DFT results

PbH2CdO2Cl2 in P3m1 by DFT (PBEsol) (remark: without LO-TO splitting) → ω<sub>max</sub>(Γ) 3561 cm⁻¹
rhombohedral KAuF<sub>6</sub> in #148 by DFT (r2SCAN) → average volume per atom 14.6 Å³ per atom [experiment: KAuF6 (R-3m): volume = 14.83 Å³/atom (diffraction)]
chalcopyrite ZnSiP<sub>2</sub> in #122 by DFT (r2SCAN) → formation energy -0.40 eV/atom [experiment: formation enthalpy = -123.9 kJ/mol]
tetragonal B<sub>5</sub>N<sub>4</sub>As in #82 by DFT (PBEsol) → average volume per atom 7.2 Å³ per atom
rhombohedral MgSiO<sub>3</sub> in #155 by evGW0@r2SCAN → computed band gap 8.67 eV [experiment: MgSiO3 (enstatite, Pbca): band gap = 8.8 eV (300 K, normal-incidence specular reflectance)]
BaSc2S2Se2 in Cccm by DFT (PBEsol) → average electron effective mass 0.85 m₀
monoclinic Ag<sub>2</sub>PtCuAl<sub>2</sub> in #5 by DFT (PBEsol) (remark: doubtful: the cells may differ in a second way, such as a distortion that only some of them made, so their differences needn't come from the stated change) → average volume per atom 15.1 Å³ per atom
Ta2MoCN2 in Pm by r2SCAN+D3(BJ) → DOS within ~0.2 eV of E<sub>F</sub> 0.162 states/eV per atom
cubic AgCuSb in #216 by LAK → DOS within ~0.2 eV of E<sub>F</sub> 0.370 states/eV per atom, mean carrier speed at the Fermi energy 9.325 10⁵ m/s
orthorhombic KCa<sub>2</sub>TaO<sub>5</sub> in #71 by hybrid DFT (HSE06) → computed E<sub>g</sub>^dir 4.914 eV, Voigt–Reuss–Hill shear modulus 62.02 GPa, VRH Young's modulus 158.4 GPa, Poisson's ratio (Hill) 0.277, polycrystalline P-wave velocity 6.425 km/s, S-wave velocity of the polycrystalline material 3.567 km/s
orthorhombic KNbSe<sub>3</sub> in #38 by hybrid DFT (HSE06) (remark: doubtful: so small a gap may close between the k-points) → computed band gap 0.03 eV
rhombohedral KLaS<sub>2</sub> in #166, +3% uniaxial strain parallel to [1-100] by PBEsol+D3 → computed E<sub>g</sub>^dir 2.647 eV
rhombohedral InGa<sub>4</sub>NAs<sub>4</sub> in #160 by PET-MAD-S 1.6 (machine-learned potential) → lowest optical phonon frequency at Γ (imaginary shown as negative) 40.99 cm⁻¹
hexagonal NaGeSb in #186, biaxial ε<sub>∥</sub> = +1%, (0001) plane by DFT (r2SCAN) → average volume per atom 28.2 Å³ per atom
orthorhombic SrPbO<sub>2</sub> in #26 by AK13 → average electron effective mass 0.43 m₀
rhombohedral ZnGaSbTe in #160 by hybrid DFT (HSE06) → computed E<sub>g</sub>^dir 1.235 eV
orthorhombic NaHS in #63 by hybrid DFT (HSE06) → computed E<sub>g</sub>^dir 4.210 eV
rhombohedral Sb<sub>2</sub>S<sub>2</sub>Se in #160 by v2-sregTM → computed E<sub>g</sub>^dir 0.425 eV [experiment: Sb2S2Se (alloy, Pnma): band gap = 1.42 eV (film, optical transmission)]
CaMgRh2C2 in Fmmm, on the lattice of CaMgRh2N2 by SevenNet-l3i5 (machine-learned potential) (remark: without LO-TO splitting) → ω<sub>max</sub>(Γ) 969 cm⁻¹
tetragonal Mn<sub>2</sub>As in #129, +3% uniaxial strain parallel to [100] by hybrid DFT (HSE06) → average volume per atom 18.1 Å³ per atom [experiment: unstrained Mn2As (P4/nmm): volume = 14.86 Å³/atom (diffraction)]
Sn2SSeTe2 in P3m1, trigonal by LDA (VWN) → DOS within ~0.2 eV of E<sub>F</sub> 0.327 states/eV per atom
CsTlIn2I4 in P2/m by LMBJ → computed E<sub>g</sub>^dir 2.844 eV
tetragonal Co<sub>4</sub>Ni<sub>3</sub>Pt<sub>3</sub>Cu<sub>2</sub> in #139 by hybrid DFT (HSE06) → formation energy -0.28 eV/atom
orthorhombic Pd<sub>3</sub>Cu<sub>2</sub>Ge in #65, -3% uniaxial strain parallel to [010] by DFT (r2SCAN) (remark: without LO-TO splitting) → ω<sub>max</sub>(Γ) 220 cm⁻¹